Calculated properties

Formula & Space group & System & Functional & Volume [Å³/atom] & experiment \\
\hline
ordered Ba0.5Sr0.5TiO3 & Cm, no. 8 & [100] axis strained uniaxially by +1% & GGA-PBEsol & 12 & - \\
CrTaC2 & R-3m, no. 166 & - & GGA-PBEsol & 10 & - \\
In5Al3N8 & P1 & - & GGA-PBEsol & 13 & - \\
gamma-Fe2SiO4 & Fd-3m, no. 227 & -3% (001) biaxial strain & PET-OMat-S (machine-learned potential) & 10 & unstrained Fe2SiO4 (Fd-3m): volume = 9.98 Å³/atom (296 K, diffraction) \\
K2La2SiC3O12 & Pm & - & PET-OMat-S (machine-learned potential) & 15 & - \\
ZrGe3O8 & P2/m, no. 10 & - & GGA-PBE & 11 & - \\
InSbSe2 & I4/mcm, no. 140 & - & DFT-LDA & 25 & - \\
gamma-AlTi & P4/mmm, no. 123 & - & GGA-PBE & 16 & - \\
ordered ThNBr0.5Cl0.5 & P2_1/m, no. 11 & - & GGA-PBEsol & 20 & - \\
FeCr2F9 & Cmcm, no. 63 & - & PBE+U & 15 & - \\
ZnCa5O6 & P-6m2, no. 187 & - & r²SCAN & 16 & - \\
ordered Cd0.5Zn0.5Se0.5Te0.5 & R3m, no. 160 & - & r²SCAN & 29 & - \\